{"compound": "Y3Ag2Zn9", "space_group": "Immm, orthorhombic", "method": "r²SCAN", "4d-projected electron count per Y site in the occupied bands": 2.7, "yttrium 4d band centre (filled states only, Fermi level at zero) [eV]": -2.10, "4d-projected electron count per Ag site in the occupied bands": 9.8, "silver 4d band centre (filled states only, Fermi level at zero) [eV]": -5.21, "3d-projected electron count per Zn site in the occupied bands": 10, "zinc 3d band centre (filled states only, Fermi level at zero) [eV]": -7.48}
{"compound": "PmTb4N5", "space_group": "I4/m, tetragonal", "method": "r²SCAN", "distance between the nearest terbium and nitrogen atoms [angstrom]": 2.44, "distance between the nearest promethium and nitrogen atoms [angstrom]": 2.48}
{"compound": "CaAgPO4", "space_group": "Cmcm, orthorhombic", "method": "r²SCAN", "electron DOS effective mass [m₀]": 0.45, "conduction band effective density of states N_c at 300 K [per cm³]": 7.5e+18, "CB1–CB2 separation [eV]": 2.06, "m_h [m₀]": 1.6, "density of states effective mass of holes [m₀]": 5.9, "effective density of states for holes at T = 300 K [per cm³]": 3.6e+20}
{"compound": "RhGeSe", "space_group": "P21", "method": "r²SCAN", "enthalpy of formation [eV/atom]": -0.52}
{"compound": "LaVO4", "space_group": "P4/nbm, tetragonal", "method": "r²SCAN", "mean atomic volume [Å³/atom]": 13.4, "experimental value": "LaVO4 (P21/c): volume 13.90 Å³/atom (293 K, diffraction)"}
{"compound": "Bi2MgMnO6", "space_group": "P21/c, monoclinic", "method": "r2SCAN+U", "⟨V_Bader⟩(Bi) [Å³]": 16.4, "⟨V_Bader⟩(Mg) [Å³]": 4.5, "⟨V_Bader⟩(Mn) [Å³]": 6.6, "⟨V_Bader⟩(O) [Å³]": 12.1}
{"compound": "shandite Rh3Sn2S2", "space_group": "R-3m, rhombohedral", "system": "Mössbauer hyperfine parameters of 119Sn", "method": "r²SCAN", "average isomer shift relative to CaSnO3 or SnO2 [mm/s]": 2.17}
{"compound": "ZrTaC2", "space_group": "P4/mmm, tetragonal", "method": "r²SCAN", "remark": "metallic, and in good metals electrons carry most of the heat", "K/μ": 1.36, "speed of sound (longitudinal) [km/s]": 7.40, "transverse acoustic velocity [km/s]": 4.51, "average sound velocity [km/s]": 4.98, "characteristic Debye temperature Θ [K]": 649, "lower limit of lattice thermal conductivity [W/m-K]": 1.7}
{"compound": "RbAuS", "space_group": "Cmcm", "method": "r2SCAN+rVV10 shifted to the HSE06 gap", "lowest photon energy with direct absorption coefficient α_dir ≥ 1 μm⁻¹ [eV]": 3.43, "calculated absorption onset energy minus bandgap [eV]": 0.55, "lowest photon energy with direct absorption coefficient α_dir ≥ 10 μm⁻¹ [eV]": 3.79, "linear absorption coefficient (direct transitions, 589 nm) [per μm]": 0.00, "η_max of an ideal 0.5 μm thick solar cell (direct transitions only) [%]": 1.9}
{"compound": "CrRh9Ir2", "space_group": "P4/mmm", "method": "r²SCAN", "size of the spin moment per chromium atom with spin-orbit interaction included [μ_B]": 2.69, "total spin moment (SOC included) [μB per formula unit]": 1.35}
{"compound": "Ce5Zr2O12", "space_group": "C2/m, monoclinic", "method": "r2SCAN+U", "⟨V_Bader⟩(Ce) [Å³]": 17.8, "⟨V_Bader⟩(Zr) [Å³]": 9.8, "⟨V_Bader⟩(O) [Å³]": 15.1}
{"compound": "LaCuP2", "space_group": "P4/nmm", "method": "r²SCAN", "La 5d PDOS at E_F (states/eV/La atom)": 0.18, "La 4f PDOS at E_F (states/eV/La atom)": 0.062, "Cu 3d PDOS at E_F (states/eV/Cu atom)": 0.14, "P 3p PDOS at E_F (states/eV/P atom)": 0.27}
{"compound": "Sc8GaTe3", "space_group": "Pm, monoclinic", "method": "r²SCAN", "mean atomic volume [Å³/atom]": 23.4}
{"compound": "TbHoN2", "space_group": "R-3m, rhombohedral", "method": "r2SCAN shifted to the HSE06 gap", "remark": "4f levels left out", "calculated absorption onset energy minus bandgap [eV]": 0.42, "lowest photon energy with direct absorption coefficient α_dir ≥ 10 μm⁻¹ [eV]": 1.33, "linear absorption coefficient (direct transitions, 589 nm) [per μm]": 22, "η_max of an ideal 0.5 μm thick solar cell (direct transitions only) [%]": 18.7}
{"compound": "La3Ni8Rh", "space_group": "R-3m", "method": "r2SCAN+SOC", "μ_orb of Rh (spins ∥ c) [μ_B]": 0.004, "Rh orbital moment for magnetization along the a axis [μ_B]": 0.001}
{"compound": "HfTi4Al", "space_group": "Cmmm, orthorhombic", "method": "r²SCAN", "400–700 nm absorption cross section per volume of a sphere in water in the small-particle limit [μm²/μm³]": 13, "700–1350 nm absorption cross section per volume of a sphere in water in the small-particle limit [μm²/μm³]": 4.1}